DFT results

Calculations on NiGaSi2O6 [R3] with CHGNet 0.3.0 (machine-learned potential) yield a VRH shear modulus G of 99.72 GPa, a Hill Young's modulus EH of 259.4 GPa, an elastic stiffness c11 of 395.7 GPa, an elastic stiffness c12 of 192.6 GPa, an elastic stiffness c13 of 128.8 GPa and an elastic stiffness c33 of 300.2 GPa.
Measurements on MgTiO3 (R-3) find a Debye temperature of 687 K (from elastic constants, from the density and sound velocities measured by Liebermann). Measurements on MgTiO3 (ilmenite structure, R-3) find a longitudinal speed of sound of 8.38 km/s (polycrystal) and a transverse speed of sound of 4.49 km/s (polycrystal). With MACE-MPA-0 (machine-learned potential), we obtain for MgTiO3 perovskite [Pnma] a VRH shear modulus G of 104.7 GPa, a Hill Young's modulus EH of 264.4 GPa, a Poisson's ratio νH in the Hill approximation of 0.263, a polycrystalline longitudinal sound velocity of 9.092 km/s, an isotropic aggregate VS of 5.157 km/s and an elastic-constant Debye temperature TD of 788.7 K.
Calculations on NiGeO3 [R32] with DFT-r2SCAN yield a VRH shear modulus G of 111.0 GPa, a Hill Young's modulus EH of 286.1 GPa, an elastic stiffness c11 of 383.9 GPa, an elastic stiffness c12 of 165.7 GPa, an elastic stiffness c13 of 139.5 GPa and an elastic stiffness c33 of 380.3 GPa.
With PET-OMat-S (machine-learned potential), we obtain for PtCu8 [I4/mmm] a VRH shear modulus G of 51.36 GPa, a Hill Young's modulus EH of 138.6 GPa, an elastic stiffness c11 of 245.4 GPa, an elastic stiffness c12 of 83.78 GPa, an elastic stiffness c13 of 131.5 GPa and an elastic stiffness c33 of 190.3 GPa.
With PET-MAD-S 1.6+D3(BJ) (machine-learned potential), we obtain for Ga7AlTe2Se6 [P3m1] a VRH shear modulus G of 18.42 GPa, a Hill Young's modulus EH of 45.76 GPa, an elastic stiffness c11 of 91.53 GPa, an elastic stiffness c12 of 23.98 GPa, an elastic stiffness c13 of 10.52 GPa and an elastic stiffness c33 of 32.13 GPa.
Calculations on Ta2W3Ti2 [R-3m] with EAM (force field) yield a VRH shear modulus G of 89.08 GPa, a Hill Young's modulus EH of 233.2 GPa, an elastic stiffness c11 of 340.4 GPa, an elastic stiffness c12 of 146.5 GPa, an elastic stiffness c13 of 125.9 GPa and an elastic stiffness c33 of 353.8 GPa.
With MEAM (force field), we obtain for Co7Al [Fm-3m] a VRH shear modulus G of 71.10 GPa, a Hill Young's modulus EH of 191.1 GPa, an elastic stiffness c11 of 257.5 GPa, an elastic stiffness c12 of 177.7 GPa, an elastic stiffness c44 of 104.6 GPa and a Poisson's ratio νH in the Hill approximation of 0.344.
With r2SCAN+D3(BJ), we obtain for La2CI2 [P-3m1] (fixed Y2CI2 cell) a VRH shear modulus G of 31.43 GPa, a Hill Young's modulus EH of 82.89 GPa, an elastic stiffness c11 of 121.2 GPa, an elastic stiffness c12 of 58.33 GPa and an elastic stiffness c13 of 48.52 GPa.
Calculations on BeZnGe2N4 [Aem2] with PET-OMAD-S (machine-learned potential) yield a VRH shear modulus G of 110.1 GPa, a Hill Young's modulus EH of 274.0 GPa, a Γ-point frequency of the computational cell's topmost phonon branch of 775.3 cm-1, a relative energy E_rel (reference: I-4 ordering) of 47.48 meV/atom, a Poisson's ratio νH in the Hill approximation of 0.245 and a polycrystalline longitudinal sound velocity of 7.642 km/s.
Calculations on Nb3Ta2Mo4 [P-3m1] with DFT-r2SCAN yield a VRH shear modulus G of 69.71 GPa, a Hill Young's modulus EH of 189.4 GPa, an elastic stiffness c11 of 304.1 GPa, an elastic stiffness c12 of 181.6 GPa, an elastic stiffness c13 of 180.4 GPa and an elastic stiffness c33 of 314.7 GPa.
Calculations on Cs2RhCl2Br4 [I4/mmm] with SevenNet-0 (machine-learned potential) yield a VRH shear modulus G of 2.68 GPa, a Hill Young's modulus EH of 7.35 GPa, an elastic stiffness c11 of 12.88 GPa, an elastic stiffness c12 of 6.38 GPa, an elastic stiffness c13 of 8.09 GPa and an elastic stiffness c33 of 13.69 GPa.
Calculations on Rb2Na2AuBr2Cl [P2/m] with PET-OMat-S (machine-learned potential) yield a VRH shear modulus G of 7.45 GPa, a Hill Young's modulus EH of 18.86 GPa, a Poisson's ratio νH in the Hill approximation of 0.266, a polycrystalline longitudinal sound velocity of 2.561 km/s, an isotropic aggregate VS of 1.447 km/s and an elastic-constant Debye temperature TD of 145.7 K.
Calculations on RuPt6Ag3 [P3m1] with MACE-MPA-0 (machine-learned potential) yield a VRH shear modulus G of 47.03 GPa, a Hill Young's modulus EH of 129.9 GPa, an elastic stiffness c11 of 309.0 GPa, an elastic stiffness c12 of 162.4 GPa, an elastic stiffness c13 of 112.8 GPa and an elastic stiffness c33 of 256.6 GPa.
With PET-OMat-S (machine-learned potential), we obtain for CeCoAs2 [P4/nmm] a VRH shear modulus G of 53.66 GPa, a Hill Young's modulus EH of 133.2 GPa, an elastic stiffness c11 of 159.4 GPa, an elastic stiffness c12 of 43.15 GPa, an elastic stiffness c13 of 64.34 GPa and an elastic stiffness c33 of 113.3 GPa.
With MACE-MPA-0 (machine-learned potential), we obtain for V2Pd3Au3 [Fmmm] a VRH shear modulus G of 56.64 GPa, a Hill Young's modulus EH of 151.0 GPa, a Poisson's ratio νH in the Hill approximation of 0.333, a polycrystalline longitudinal sound velocity of 4.175 km/s, an isotropic aggregate VS of 2.089 km/s and an elastic-constant Debye temperature TD of 275.8 K.
Calculations on NdSiO [C2/m] with SevenNet-0 (machine-learned potential) (remark: not the ground state) yield a VRH shear modulus G of 34.29 GPa, a Hill Young's modulus EH of 89.10 GPa, a Γ-point frequency of the computational cell's topmost phonon branch of 387.0 cm-1, a Poisson's ratio νH in the Hill approximation of 0.299, a polycrystalline longitudinal sound velocity of 4.676 km/s and an isotropic aggregate VS of 2.503 km/s.
With DFT-HSE06, we obtain for NbIr3Ga2 [P4/mmm] (5 GPa) (remark: doubtful) a VRH shear modulus G of 130.4 GPa, a Hill Young's modulus EH of 340.5 GPa, an elastic stiffness c11 of 474.2 GPa, an elastic stiffness c12 of 192.0 GPa, a Poisson's ratio νH in the Hill approximation of 0.306 and a polycrystalline longitudinal sound velocity of 5.420 km/s.
With PET-OMat-S (machine-learned potential), we obtain for TiRuRhTl [F-43m] (fixed TiRuRhAl cell) a VRH shear modulus G of 112.2 GPa, a Hill Young's modulus EH of 303.5 GPa, an elastic stiffness c11 of 446.7 GPa, an elastic stiffness c12 of 291.0 GPa, an elastic stiffness c44 of 143.3 GPa and a Poisson's ratio νH in the Hill approximation of 0.352.
Calculations on RbGeBi [P63mc] with DFT-PBEsol yield a VRH shear modulus G of 13.41 GPa, a Hill Young's modulus EH of 34.05 GPa, an elastic stiffness c11 of 45.95 GPa, an elastic stiffness c12 of 20.96 GPa, an elastic stiffness c13 of 12.90 GPa and an elastic stiffness c33 of 38.57 GPa.
With DFT-r2SCAN, we obtain for GaIn3AlN5 [R3m] (fixed ScIn3AlN5 cell) a VRH shear modulus G of 68.45 GPa, a Hill Young's modulus EH of 174.4 GPa, an elastic stiffness c11 of 230.6 GPa, an elastic stiffness c12 of 78.81 GPa and an elastic stiffness c13 of 63.16 GPa.
With CHGNet 0.3.0 (machine-learned potential), we obtain for Ti2W3O12 [Pbcn] a VRH shear modulus G of 9.38 GPa, a Hill Young's modulus EH of 23.16 GPa, a Poisson's ratio νH in the Hill approximation of 0.235, a polycrystalline longitudinal sound velocity of 2.409 km/s, an isotropic aggregate VS of 1.419 km/s and an elastic-constant Debye temperature TD of 180.0 K.
With DFT-PBEsol, we obtain for CsRuO3 [P21/c] (remark: not the ground state) a VRH shear modulus G of 9.41 GPa, a Hill Young's modulus EH of 24.80 GPa, a Poisson's ratio νH in the Hill approximation of 0.318, a polycrystalline longitudinal sound velocity of 2.760 km/s, an isotropic aggregate VS of 1.427 km/s and an elastic-constant Debye temperature TD of 174.5 K.
Calculations on Pb3MgO [Pm-3m] with HSEsol+SOC yield a VRH shear modulus G of 9.35 GPa, a Hill Young's modulus EH of 26.65 GPa, an elastic stiffness c11 of 108.2 GPa, an elastic stiffness c12 of 33.87 GPa, an elastic stiffness c44 of 1.74 GPa and a Poisson's ratio νH in the Hill approximation of 0.424.
Calculations on TlTaO4 [P2/c] with SevenNet-l3i5+D3(BJ) (machine-learned potential) yield a VRH shear modulus G of 45.64 GPa, a Hill Young's modulus EH of 123.8 GPa, a Poisson's ratio νH in the Hill approximation of 0.357, a polycrystalline longitudinal sound velocity of 4.627 km/s, an isotropic aggregate VS of 2.185 km/s and an elastic-constant Debye temperature TD of 311.2 K.
Calculations on Co7Ni2 [P-31m] with MACE-MPA-0 (machine-learned potential) yield a VRH shear modulus G of 108.8 GPa, a Hill Young's modulus EH of 277.9 GPa, an elastic stiffness c11 of 381.6 GPa, an elastic stiffness c12 of 138.0 GPa, an elastic stiffness c13 of 111.1 GPa and an elastic stiffness c33 of 393.6 GPa.
Experimentally, NiAl (Pm-3m) has a shear modulus of 71.5 GPa (polycrystal, 295 K) and a Poisson's ratio of 0.31 (single crystal, aggregate average of measured single-crystal constants). Experimentally, NiAl (Pm-3m) has a Young's modulus of 190 GPa. Calculations on NiAl [P213] with DFT-PBEsol (remark: doubtful) yield a VRH shear modulus G of 86.57 GPa, a Hill Young's modulus EH of 221.4 GPa, a Poisson's ratio νH in the Hill approximation of 0.279, a polycrystalline longitudinal sound velocity of 6.896 km/s, an isotropic aggregate VS of 3.818 km/s and an elastic-constant Debye temperature TD of 553.5 K.
Calculations on Ca2SiSe4 [Cmmm] with SevenNet-l3i5 (machine-learned potential) yield a VRH shear modulus G of 23.05 GPa, a Hill Young's modulus EH of 58.45 GPa, a Poisson's ratio νH in the Hill approximation of 0.268, a polycrystalline longitudinal sound velocity of 4.460 km/s, an isotropic aggregate VS of 2.511 km/s and an elastic-constant Debye temperature TD of 275.5 K.
Calculations on RaNiCl6 [R-3m] with DFT-r2SCAN yield a VRH shear modulus G of 11.18 GPa, a Hill Young's modulus EH of 29.47 GPa, an elastic stiffness c11 of 36.57 GPa, an elastic stiffness c12 of 18.18 GPa and an elastic stiffness c13 of 17.32 GPa.
Calculations on Gd2Mn2O7 [C2/m] with CHGNet 0.3.0 (machine-learned potential) (remark: doubtful: it relaxed to a cell whose proportions differ from the given one's by over 8%) yield a VRH shear modulus G of 13.66 GPa, a Hill Young's modulus EH of 39.00 GPa, a Poisson's ratio νH in the Hill approximation of 0.428, a polycrystalline longitudinal sound velocity of 4.520 km/s, an isotropic aggregate VS of 1.606 km/s and an elastic-constant Debye temperature TD of 218.9 K.
With PET-MAD-S 1.6 (machine-learned potential), we obtain for B6NP5 [Pmm2] a VRH shear modulus G of 136.7 GPa, a Hill Young's modulus EH of 328.2 GPa, a Poisson's ratio νH in the Hill approximation of 0.200, a Vickers hardness predicted by an empirical model of 20.64 GPa, a polycrystalline longitudinal sound velocity of 10.98 km/s and an isotropic aggregate VS of 6.722 km/s.
Calculations on AuMnS2 [C2/c] with MACE-MPA-0 (machine-learned potential) yield a VRH shear modulus G of 21.43 GPa, a Hill Young's modulus EH of 51.68 GPa, a Poisson's ratio νH in the Hill approximation of 0.206, a polycrystalline longitudinal sound velocity of 2.911 km/s, an isotropic aggregate VS of 1.772 km/s and an elastic-constant Debye temperature TD of 217.5 K.
With EAM (force field), we obtain for Pd3NiAu2 [P4/mmm] a VRH shear modulus G of 39.34 GPa, a Hill Young's modulus EH of 109.6 GPa, an elastic stiffness c11 of 234.0 GPa, an elastic stiffness c12 of 124.0 GPa, an elastic stiffness c13 of 157.2 GPa and an elastic stiffness c33 of 186.9 GPa.